orthorhombic Cu2HgGeS4 (space group Ama2) by MACE-MPA-0 (machine-learned potential) -> volume 20.8 Å³/atom; vs lab value: Cu2HgGeS4 (I-42m): volume = 19.84 Å³/atom (diffraction)
orthorhombic Ga6AlN3As4 (space group Imm2) by N12 -> volume 17.0 Å³/atom
tetragonal ZrNi5As (space group P4/mmm) by r2SCAN meta-GGA -> density of states within about 0.2 eV of the Fermi level 0.476 states/eV per atom
monoclinic MgGeO3 (space group P2_1/m), at a pressure of 4 GPa by HSE06+D3 -> lattice constant a 5.500 Å, lattice constant b 2.948 Å, lattice constant c 7.089 Å, density 4.247 g/cm³, mean distance to the nearest neighbour 1.775 Å, shortest distance from O to its first shell of neighbours 1.707 Å; vs lab value: MgGeO3 (ilmenite, R-3) at ambient pressure: density = 4.97 g/cm³